Simulation summary

PBE predicts that TiSiO4 [Cmmm] (+1.6% uniaxial strain along [100]) has a lowest q = 0 optical phonon frequency ν_opt (minus sign if imaginary) of -109.8 cm⁻¹.

PBE gives sinoite (Si2N2O) (+3% uniaxial strain along [010]) a lowest q = 0 optical phonon frequency ν_opt (minus sign if imaginary) of 166.1 cm⁻¹, an orientationally averaged electronic relative permittivity ε_r,∞ of 3.364 and a mean long-wavelength refractive index of 1.834. Experiment gives unstrained Si2N2O (Cmc21) a refractive index of 1.855 (at 589 nm, middle principal value).

PBEsol gives intermetallic PdNi6Cu2Sn3 [P-3m1] a lowest q = 0 optical phonon frequency ν_opt (minus sign if imaginary) of 50.55 cm⁻¹.

PET-MAD-S 1.6 (machine-learned potential) predicts that HfSi5N8 [I-4] has a lowest q = 0 optical phonon frequency ν_opt (minus sign if imaginary) of 96.84 cm⁻¹.